Simulation summary

HgNi in Pm-3m | r²SCAN | average volume per atom 15 Å^3/atom; vs measured: HgNi (P4/mmm): volume = 13.99 Å³/atom (diffraction)
ordered Al0.5Ga1.5NAs in P3m1 | r²SCAN | average volume per atom 17 Å^3/atom
Sc2AlN in P63/mmc | LDA | average volume per atom 15 Å^3/atom
Cd4Zn3S6Se in R3m, (0001) plane strained biaxially by +0.5% | GGA-PBEsol | average volume per atom 23 Å^3/atom
SrCd5 in P6/mmm | optB86b-vdW | average volume per atom 25 Å^3/atom
LaEr2Al in P4/mmm | GGA-PBEsol | average volume per atom 28 Å^3/atom
intermetallic BaGa2 in Fd-3m | PBEsol+D3(BJ) | average volume per atom 23 Å^3/atom
La3Fe6SiGe2 in C2/m | GGA-PBEsol (remark: doubtful: it relaxed to a cell whose proportions differ from the given one's by over 8%) | average volume per atom 18 Å^3/atom
Bi2InSbSe6 in Pm | PET-OMat-S (machine-learned potential) | average volume per atom 30 Å^3/atom
Sn7GeAs8Se8 in P2, at 4 GPa | PET-OMat-S+D3(BJ) (machine-learned potential) | average volume per atom 25 Å^3/atom
ordered Mg0.5Zn0.5S in I-42d, [110] axis strained uniaxially by +1% | HISS | average volume per atom 21 Å^3/atom
GaVO4 (gallium vanadium oxide) in P2/c | PBEsol+U | average volume per atom 10 Å^3/atom
intermetallic TiIr2Al in Fm-3m | rVV10 | average volume per atom 15 Å^3/atom
In2Al2N3Sb in Cm | PET-MAD-S 1.6 (machine-learned potential) | average volume per atom 17 Å^3/atom
Ti2MoVN4 in P3m1 | GGA-PBEsol | average volume per atom 9 Å^3/atom
HfSi2 in P6222 | rMS-RPBEl | average volume per atom 16 Å^3/atom; vs measured: HfSi2 (Cmcm): volume = 16.23 Å³/atom (diffraction)